First-principles data

| Formula | Space group | System | Theory | Remark | Average volume per atom [Å3/atom] | observed |
|---|---|---|---|---|---|---|
| hexagonal VPdS₂ | P6̄m2, #187 | - | PBEsol | - | 15.2 | - |
| rhombohedral ordered Rb₀.₈Cs₀.₂H | R3̄m, #166 | - | r2SCAN | - | 28.1 | - |
| tetragonal BaRaSe₂ | P4/mmm, #123 | superlattice with 1/1 periodicity | LAK | - | 39.6 | - |
| monoclinic OsRuFe₂P₈ | C2/m, #12 | - | r2SCAN | - | 13.7 | - |
| Ba2TiMnSe6 | P-3m1 | +0.75% biaxial strain in the (0001) plane | r2SCAN | not the ground state | 26.3 | - |
| tetragonal magnesium boron nitride | P4/mmm, #123 | (001) in-plane biaxial strain of +3% | PET-OMat-S (machine-learned potential) | - | 11.4 | unstrained Mg3BN3 (P63/mmc): volume 12.46 Å³/atom (diffraction) |
| η-AuSn4 | Ccce | +1.6% uniaxial strain along [100] | r2SCAN | - | 25.6 | unstrained AuSn4 (Aea2): volume 24.84 Å³/atom (diffraction) |
| Zn3WN4 | I-42m | -2% biaxial strain in the (100) plane | PBEsol | - | 11.8 | - |
| Y2SH4 | R-3m | - | LDA | - | 11.2 | - |
| AuGeAs2 | C2/m | +0.75% biaxial strain in the (010) plane | PET-OMat-S (machine-learned potential) | - | 20.9 | - |
| monoclinic RbTlCuAuI₄ | C2, #5 | -0.5% [100] uniaxial strain | r2SCAN+D3(BJ) | - | 37.6 | - |
| monoclinic ordered CdS₀.₂₅Se₀.₇₅ | Pm, #6 | (001) in-plane biaxial strain of -1.6% | revTPSS | - | 27.9 | - |
| tetragonal B₃As₂Sb | I4̄m2, #119 | under 10 GPa | PBEsol | - | 14.0 | - |
| monoclinic nitrogen | C2/c, #15 | -2% [001] uniaxial strain | PET-OMAD-S+D3(BJ) (machine-learned potential) | doubtful: it relaxed to a cell whose proportions differ from the given one's by over 8% | 23.0 | - |
| TaTi3 | I4/mmm | - | EAM (force field) | - | 17.7 | - |
| monoclinic indium monoselenide | C2/m, #12 | - | LDA | - | 24.5 | - |
| monoclinic ordered Al₀.₂₅In₀.₇₅Se₂ | Cm, #8 | - | r2SCAN+D3(BJ) | - | 25.2 | - |
| tetragonal ordered Ta₁.₅Nb₀.₅Mo | P4/mmm, #123 | - | vdW-DF3-opt1 | - | 16.8 | - |
| orthorhombic BaCu₂GeSe₄ | I222, #23 | (001) in-plane biaxial strain of +1.5% | PBE0 | - | 26.8 | - |
| orthorhombic Ag₂S₃ | Fdd2, #43 | - | PBEsol | - | 22.2 | - |
| tetragonal KAuC₂ | P4/mmm, #123 | - | PET-OMat-S+D3(BJ) (machine-learned potential) | - | 23.3 | - |
| tetragonal TiNbRu₆ | P4/mmm, #123 | - | vdW-DF-C09 | - | 14.1 | - |
| BaSr4N2S2 | C2/m | - | r2SCAN | - | 26.1 | - |
| SrZnCdF6 | P312 | - | HSE06 | - | 15.6 | - |
| tetragonal ordered GaP₀.₂₅As₀.₂₅Sb₀.₅ | I4̄, #82 | - | PET-MAD-S 1.6 (machine-learned potential) | - | 24.9 | - |
| Na2BeGeSe4 | I-4 | - | PET-MAD-S 1.6 (machine-learned potential) | - | 24.2 | - |
| orthorhombic ordered SrRu₂Si₁.₅Ge₀.₅ | Amm2, #38 | under 10 GPa | HSE06 | - | 16.7 | - |
| Zr2GaN | R-3m | - | PBEsol | - | 15.7 | - |
| rhombohedral Y₂B | R3̄m, #166 | - | LDA | - | 23.2 | - |
| trigonal ZrPt₂S₂Te₄ | P3m1, #156 | - | vdW-DF3-opt1 | - | 23.4 | - |
| Mg5ZnTe6 | P-31m | +2% uniaxial strain along [0001] | HSE06 | - | 26.0 | - |
| monoclinic FrRbCu₂Te₂ | C2/m, #12 | - | r2SCAN | - | 32.9 | - |